How well do first-principles methods describe C16H6F4N2O2 (P21/c)?

Volume
- experiment: 10.29 Å³/atom (100 K, diffraction)
- calculated, PET-OMat-S+D3(BJ) (machine-learned potential): 10.45 Å³/atom
- calculated, rVV10: 10.09 Å³/atom
- calculated, optPBE-vdW: 10.33 Å³/atom
- calculated, r2SCAN+D3(BJ)-ATM: 10.11 Å³/atom
- calculated, r2SCAN+D3(BJ): 10.01 Å³/atom
- calculated, HSE06+D3(BJ): 10.46 Å³/atom